DFT results

| Compound | Symmetry | System | lab value | Functional | Remark | Result |
|---|---|---|---|---|---|---|
| rhombohedral InAu₃Sc₄ | R-3m | - | - | HSE06 hybrid DFT | without LO-TO splitting | highest optical phonon frequency at Γ 222 1/cm |
| beta-nickel monoaluminide | - | applied [001]–[110] shear of +4.5% | - | r2SCAN meta-GGA | without LO-TO splitting | highest optical phonon frequency at Γ 341 1/cm |
| rhombohedral Al₂Sc₃N₅ | R-3m | (0001)-plane biaxial strain: +3% | - | HSE06 hybrid DFT | - | atomic volume 10.6 A^3/atom |
| orthorhombic ScZrY₂P₂ | Immm | (001)-plane biaxial strain: -1.6% | - | r²SCAN+D3(BJ) | - | theoretical band gap 0.00 eV |
| hexagonal RhP (rhodium monophosphide) | P6₃/mmc | - | - | r2SCAN meta-GGA | without LO-TO splitting | highest optical phonon frequency at Γ 332 1/cm |
| Hf3Zr3As3PN2 | Cm | - | - | PET-OMAD-S (machine-learned potential) | - | Hill-averaged shear modulus GH 95.44 GPa; VRH Young's modulus 237.2 GPa; Γ-point frequency of the computational cell's topmost phonon branch 448.9 1/cm; mixing energy relative to HfZrAsP and HfZrAsN in the R3m structure 47.60 meV/atom; VRH Poisson's ratio 0.243; longitudinal sound velocity vl (polycrystalline) 5.522 km s⁻¹ |
| tetragonal CuSrBaO₂Se | I4/mmm | - | - | GGA-PBEsol | without LO-TO splitting | highest optical phonon frequency at Γ 489 1/cm |
| tetragonal Al₆Rh₄NbTa | I4/mmm | - | - | r2SCAN meta-GGA | - | E_f -0.88 eV/atom |
| WRuCoNi | Pmmm | +1% biaxial strain in the (001) plane | - | PBEsol+DMFT | - | max. long-lived d moment (PM state) 0.418 μB; instantaneous d-shell moment (maximum over sites) 1.509 μB; quasiparticle mass enhancement 1/Z 1.558 |
| cubic Pb₃CaF₈ | Pm-3m | - | - | optPBE-vdW | - | K0 71 GPa |
| MgZn2Se3 | Cm | - | - | HSE06 hybrid DFT | - | CBM effective mass 0.15 m₀ |
| cubic AlNiMoW | F-43m | - | - | BEEF-vdW | - | atomic volume 14.5 A^3/atom |
| trigonal Ga₂CrS₄ | P-3m1 | (0001)-plane biaxial strain: -1.5% | - | DFT-LDA | - | DOS within ~0.2 eV of EF 0.618 states/eV per atom; spin polarisation near the Fermi level 42.88 %; largest local magnetic moment (spin contribution) 2.728 μB |
| titanium dioxide(B) | C2/m | - | TiO2 (P42/mnm): volume = 10.41 Å³/atom (diffraction) | DFT-LDA | - | atomic volume 11.5 A^3/atom |
| CdZn6Te7 | R3m | - | - | MACE-MPA-0 (machine-learned potential) | - | C44 15.81 GPa; VRH Poisson's ratio 0.314; longitudinal sound velocity vl (polycrystalline) 3.566 km s⁻¹; polycrystalline transverse sound velocity 1.856 km s⁻¹; elastic Debye temperature θD 197.2 K |
| tetragonal BiIr₂Zr₂Sb | P-4m2 | - | - | HSE06 hybrid DFT | - | atomic volume 21.4 A^3/atom |
| orthorhombic CuCoWTi | Pmmm | uniaxial strain ε = -1% along [001] | - | GGA-PBEsol | - | atomic volume 12.9 A^3/atom |
| orthorhombic Pt₂YLa | Amm2 | - | - | DFT-LDA | - | DOS within ~0.2 eV of EF 0.674 states/eV per atom; mean carrier speed at the Fermi energy 4.810 10⁵ m/s |
| cubic Sn₂Rh | Fm-3m | (001)-plane biaxial strain: +2% | - | rev-vdW-DF2 | without LO-TO splitting | highest optical phonon frequency at Γ 141 1/cm |
| tetragonal GaLiNa₂I₄ | I4/mmm | - | - | PET-OMat-S (machine-learned potential) | - | C44 7.30 GPa; Γ-point frequency of the computational cell's topmost phonon branch 192.4 1/cm; VRH Poisson's ratio 0.267; longitudinal sound velocity vl (polycrystalline) 2.685 km s⁻¹; polycrystalline transverse sound velocity 1.515 km s⁻¹; elastic Debye temperature θD 155.2 K |
| MgIr2Ga | Fm-3m | - | - | HSE06 hybrid DFT | - | atomic volume 14.0 A^3/atom |
| B2NP | P-4m2 | at 4 GPa | - | GFN1-xTB (tight binding) | without LO-TO splitting | highest optical phonon frequency at Γ 923 1/cm |
| orthorhombic Ba₄PBr₅ | Immm | - | - | GGA-PBEsol | doubtful | reciprocal of the direction-averaged inverse hole effective mass 2.309 m₀ |
| hexagonal SrKCO₃F | P-6m2 | -3% biaxial strain in (0001), no Poisson relaxation | unstrained SrKCO3F (P-6m2): optical gap = 6.36 eV (single crystal, UV transmission cut-off wavelength) | r2SCAN meta-GGA | - | theoretical min. direct gap 4.827 eV |